## intermetallic WCr4 (space group I4/m)
MACE-MPA-0 (machine-learned potential) results
bulk modulus K: 259 GPa

## Pb8S5SeTe2 (space group P2/m), +1.5% uniaxial deformation along [001]
GGA-PBEsol results
E(ε) − E(0): 0.842 meV/atom
applied uniaxial stress (σ > 0 for tension): 0.721 GPa

## Li2CuPS4 (space group Pc)
PET-MAD-S 1.6 (machine-learned potential) results
remark: without LO-TO splitting
highest-frequency Γ mode without LO–TO splitting: 536 cm-1

## iron indium antimonide Fe6InSb (space group P4/mmm), (001)-plane biaxial strain: +3.6%
DFT-LDA results
magnetic moment per atom: 1.6 μB/atom

## yttrium scandium gallium selenide Y3ScGa2Se6 (space group Cm), (100)-plane biaxial strain: +1.6%
GGA-PBEsol results
DOS within ~0.4 eV of EF: 0.480 states/eV per atom
E(ε) − E(0): 3.658 meV/atom
average in-plane stress (tensile positive): 1.526 GPa

## Ti (space group P6/mmm)
HSE06 hybrid DFT results
cell volume per atom: 17 Å3/atom
experimental value: Ti (P63/mmc): volume 17.64 Å³/atom (diffraction)

## SnCd6S3Se4 (space group Cm), (001)-plane biaxial strain: +2%
GGA-PBEsol results
computed VBM–CBM gap: 0.0 eV

## Cu2Ag3Sn (space group Cmmm)
PET-OMAD-S (machine-learned potential) results
remark: doubtful: it relaxed to a cell whose proportions differ from the given one's by over 8%
heat of formation: 0.1 eV atom⁻¹

## intermetallic Hf5Ru (space group P4/mmm)
PBEsol+DMFT results
largest paramagnetic-state d-shell local moment at long times: 0.066 μ_B
maximum instantaneous local moment of a d shell: 1.462 μ_B
quasiparticle mass enhancement 1/Z: 1.012

## SbOBr (space group P4/nmm), +4.5% equibiaxial strain in (001), other strain components zero
PET-OMAD-S+D3(BJ) (machine-learned potential) results
remark: doubtful: it relaxed to a cell whose proportions differ from the given one's by over 8%
E(ε) − E(0): 42.72 meV/atom
average in-plane stress (tensile positive): 7.292 GPa

## lanthanum tungsten oxide La2WO6 (space group Pmn21), (001)-plane biaxial strain: -0.75%
MACE-MPA-0 (machine-learned potential) results
cell volume per atom: 15 Å3/atom
experimental value: unstrained La2WO6 (Pmn21): volume 15.04 Å³/atom (298 K, diffraction)

## Ir2RbCs3Cl2Br10 (space group Pmm2), under 8 GPa
r2SCAN meta-GGA results
DOS within ~0.4 eV of EF: 0.518 states/eV per atom
maximum local spin moment: 0.543 μ_B